Calculated properties

r²SCAN+rVV10 gives monoclinic Cs1 Pm1 Se4 Ti1 in P21/m, monoclinic (remark: 4f levels left out) a formation energy relative to the convex hull of 17 meV per atom and a crystallographic density Dx of 4.80 g/cm3.
r2SCAN gives hexagonal Gd1 Hg3 in P63/mmc, hexagonal a net spin moment of 0.00 μB per atom.
r2SCAN gives orthorhombic Fe1 Sn6 Y2 in Cmmm, orthorhombic a stiffness coefficient c44 of 39.4 GPa, a stiffness coefficient c55 of 50.4 GPa and a stiffness coefficient c66 of 44.6 GPa.
r²SCAN+U+rVV10 predicts that triclinic Cl8 Fe2 K1 V1 in P-1, triclinic has a calculated energy gap of 1.04 eV.
r2SCAN gives orthorhombic Rh2 Sc7 Se2 in Imm2, orthorhombic a Rh-site Vzz of 13.7 ×10²¹ V/m² and an asymmetry parameter of the electric field gradient at Rh of 0.92.
In the lab, Cd1 K2 Pb1 (Ama2) shows a volume of 38.04 Å³/atom (diffraction). r2SCAN gives orthorhombic Cd1 K2 Pb1 in Cmcm, orthorhombic a V/N of 38.8 Å3/atom.
r2SCAN gives SrAu5Si2Bi in P4/mmm an average interband ε₂ between 800 and 2500 nm of 19.
r2SCAN gives cubic Cr4 Cu1 Se8 V1 in F-43m, cubic a conduction-band density-of-states effective mass of 2.2 m_e, a 300 K effective density of conduction-band states NC of 8.3e+19 per cm³, a ΔE to next CB (same spin) of 0.09 eV, an energy of the opposite-spin conduction band minimum above the CBM of 0.95 eV, a hole eff. mass of 0.56 m_e and a m*_DOS,h of 2.7 m_e.
r2SCAN gives trigonal Hf1 O8 Se2 in P-3m1, trigonal a r2SCAN-calculated gap in the absence of spin-orbit effects of 4.57 eV.
r2SCAN gives tetragonal Ca1 Ga3 Zn1 in I4mm, tetragonal a calculated energy gap of 0.00 eV.
r2SCAN predicts that rhombohedral As2 Na6 Pt1 in R-3m, rhombohedral has a shortest Pt–As bond length of 2.48 angstrom, a shortest Na–As bond length of 2.90 angstrom and a dNN(Na–Na) of 3.02 angstrom.
r2SCAN predicts that trigonal Ga2 Ni2 Sn1 in P-3m1, trigonal has an E_f of -0.24 eV/atom.
r2SCAN predicts that ZrTaC in P3m1 has a real part ε1 of the complex permittivity for 633 nm light of 6.5 and an ε2 at 633 nm of 18.
r2SCAN gives monoclinic Ag3 Cs1 S2 in C2/m, monoclinic a rigidity modulus of 13.3 GPa, a Young's modulus of elasticity of 35.6 GPa, a Poisson ratio (ν) of 0.33, a crystallographic density Dx of 5.89 g/cm3, a bulk modulus −V(∂P/∂V) of 35.5 GPa and a Ranganathan–Ostoja-Starzewski anisotropy index of 1.4.
r2SCAN gives SrCuMgF6 in P-31c a conduction-band density-of-states effective mass of 16 m_e, a 300 K effective density of conduction-band states NC of 1.6e+21 per cm³, a ΔE to next CB (same spin) of 0.00 eV, an energy of the opposite-spin conduction band minimum above the CBM of 3.31 eV, a hole eff. mass of 43 m_e and a m*_DOS,h of 12 m_e.
r²SCAN+rVV10 shifted to the HSE06 gap predicts that orthorhombic Ca3 P1 Sb1 in Cmcm, orthorhombic has a refractive index along the a axis at 589 nm of 3.13, a RI at 589 nm (along b) of 3.52 and a real part of the refractive index for E ∥ c at 589 nm of 3.37.